First-principles data

Within MACE-MPA-0 (machine-learned potential), Sn3Cd2O8 (C2/m, no. 12) is found to have a volume per atom of 14 A^3/atom.
TaBiBa2O6 (C2/m, no. 12) was studied in DFT-PBE, where its volume per atom equals 16 A^3/atom.
Within MEAM (force field), MnNi (R-3m, no. 166) is found to have a volume per atom of 12 A^3/atom. Experiment gives MnNi (P4/mmm) a volume of 11.89 Å³/atom (diffraction).
rock-salt VC (Fm-3m) was studied in DFT-PBEsol, where its volume per atom equals 9 A^3/atom. In experiments on it, the volume is 9.14 Å³/atom (diffraction).
Within MACE-MPA-0 (machine-learned potential), ordered In0.5Al0.5N (I-42d, no. 122) is found to have a volume per atom of 13 A^3/atom.
Within PET-OMat-S+D3(BJ) (machine-learned potential), Sn4ZrHfS8Se4 (Cm, no. 8) is found to have a volume per atom of 23 A^3/atom.
Within Stillinger-Weber (force field), ordered Cd0.25Hg0.75S (P-43m, no. 215) is found to have a volume per atom of 25 A^3/atom.
ZnMnCdMg3O6 (Cm, no. 8) was studied in PET-OMat-S (machine-learned potential), where its volume per atom equals 13 A^3/atom.
zinc-blende Si0.5Ge0.5 was studied in DFT-PBE, where its volume per atom equals 22 A^3/atom.
Within vdW-DF, SnHfSi2O8 (P1, no. 1) is found to have a volume per atom of 18 A^3/atom.
rubidium dihydrogen phosphate (P2_1/m, no. 11) was studied in DFT-PBE, where its volume per atom equals 14 A^3/atom. Experimentally, it has a volume of 13.58 Å³/atom (diffraction).
Within SevenNet-0 (machine-learned potential), t-hafnium oxide is found to have a volume per atom of 11 A^3/atom. Experiment gives HfO2 (P21/c) a volume of 11.53 Å³/atom (diffraction).
Within MACE-MPA-0 (machine-learned potential), AlGaO3 (R32, no. 155) is found to have a volume per atom of 9 A^3/atom.
ReThB4 (Cmmm, no. 65) was studied in PET-MAD-S 1.6 (machine-learned potential), where its volume per atom equals 11 A^3/atom.
NaK3Te2O8 (P-3m1, no. 164) was studied in DFT-r2SCAN, where its volume per atom equals 17 A^3/atom.
Y2CaTeSe3 (Pm, no. 6) was studied in DFT-PBEsol, where its volume per atom equals 29 A^3/atom.
Within DFT-PBEsol, Al3Pt2Ru (P2/m, no. 10) is found to have a volume per atom of 14 A^3/atom.
Within DFT-r2SCAN, iron(III) tantalate (Cmcm, no. 63) is found to have a volume per atom of 13 A^3/atom.
Ni7Co2FeMn2 (Pm, no. 6) was studied in MACE-MPA-0 (machine-learned potential), where its volume per atom equals 11 A^3/atom.
Within DFT-PBE, ZrHfLi4O6 (C2, no. 5) is found to have a volume per atom of 10 A^3/atom.
Within GFN1-xTB (tight binding), CdPb5Te6 (C2/m, no. 12) is found to have a volume per atom of 30 A^3/atom.
Within MEAM (force field), Ni5Pd (C2/m, no. 12) is found to have a volume per atom of 12 A^3/atom.
Co2CuAu3In6 (P2/m) was studied in DFT-PBE, where its volume per atom equals 21 A^3/atom.
Within PET-OMat-S (machine-learned potential), InGa3P3As (P1, no. 1) is found to have a volume per atom of 23 A^3/atom.
Within DFT-PBE, Sn3Zr3N8 (R-3m, no. 166) is found to have a volume per atom of 14 A^3/atom.
Within DFT-PBEsol, Ba2AsSbO6 (P4/mmm, no. 123) is found to have a volume per atom of 14 A^3/atom.
Within DFT-PBEsol, NiO (Fm-3m) is found to have a volume per atom of 9 A^3/atom. Measurements on it find a volume of 9.11 Å³/atom (diffraction).
Ga3YO6 (R3, no. 146) was studied in SevenNet-l3i5 (machine-learned potential), where its volume per atom equals 11 A^3/atom.
PbSnSTe (R3m, no. 160) was studied in MACE-MPA-0 (machine-learned potential), where its volume per atom equals 31 A^3/atom.
Within DFT-PBEsol, Ga2AlBN4 (Amm2, no. 38) is found to have a volume per atom of 10 A^3/atom.
MoSTe (P63mc) was studied in PBE+D3(BJ), where its volume per atom equals 20 A^3/atom.
InGaTe2 (P2/m) was studied in SevenNet-l3i5 (machine-learned potential), where its volume per atom equals 29 A^3/atom.